| Crystal | Symmetry | System | Method | Remark | Result | experimental value |
|---|---|---|---|---|---|---|
| CdIn2Te4 | Fmm2 | - | PET-MAD-S 1.6 (machine-learned potential) | - | average volume per atom 36.0 Å³ per atom | CdIn2Te4 (I-4): volume 34.10 Å³/atom (diffraction) |
| WC-type NbN | P-6m2 | -0.5% uniaxial strain along [0001] | GGA-PBE | - | minimum optical phonon frequency ω_min at the Γ point (imaginary modes negative) 513.6 cm^-1 | - |
| ordered In0.8Ga0.2P | I-4m2, No. 119 | - | PET-OMAD-S (machine-learned potential) | - | average volume per atom 24.3 Å³ per atom | - |
| BaCr2B2O7 | C2, No. 5 | - | PBE+U | - | magnetic moment 0.00 μB/atom | - |
| Ta3SbO10 | Pm | +1.6% uniaxial strain along [100] | GGA-PBEsol | doubtful | m_e* 1.31 m_0 | - |
| AlNi | R-3m, No. 166 | under biaxial strain of +1.5% in the (0001) plane | GGA-PBE | - | theoretical VBM–CBM gap 0.00 eV | unstrained AlNi (CsCl structure, Pm-3m): band gap 0 eV (metallic, no gap) |
| V4CrN5 | I4/m | - | r2SCAN meta-GGA | - | average volume per atom 8.8 Å³ per atom | - |
| HfO2 | Pca21 | +3% biaxial strain in the (001) plane | CHGNet 0.3.0 (machine-learned potential) | doubtful | E_strain 12.73 meV atom⁻¹; average in-plane stress (tensile positive) 0.524 GPa | - |
| ordered Ge0.5Sn0.5O | P21/m, No. 11 | at 9 GPa | PBE+D3(BJ) | - | average volume per atom 13.7 Å³ per atom | - |
| AgIn | P4/mmm, No. 123 | under biaxial strain of +1% in the (100) plane | GGA-PBEsol | - | lattice parameter c 4.227 Å; mass per unit volume 9.358 g/cm3; mean NN distance 3.009 Å; smallest first-neighbour distance of silver 3.009 Å; longest Ag bond length in the first coordination shell 3.107 Å; relative change in the (100) interplanar spacing -2.212 % | - |
| alpha-Ti | P63/mmc | +0.5% biaxial strain in the (0001) plane | GGA-PBE | - | unit-cell parameter a 2.948 Å; lattice parameter c 4.621 Å; mass per unit volume 4.569 g/cm3; mean NN distance 2.870 Å; smallest first-neighbour distance of titanium 2.870 Å; longest Ti bond length in the first coordination shell 2.948 Å | unstrained Ti (hcp, P63/mmc): a = 2.95, c = 4.67 Å; unstrained Ti (hex, P63/mmc): density 4.51 g/cm³ |
| InAuPdBi | F-43m | - | PET-OMat-S (machine-learned potential) | - | minimum optical phonon frequency ω_min at the Γ point (imaginary modes negative) -28.69 cm^-1 | - |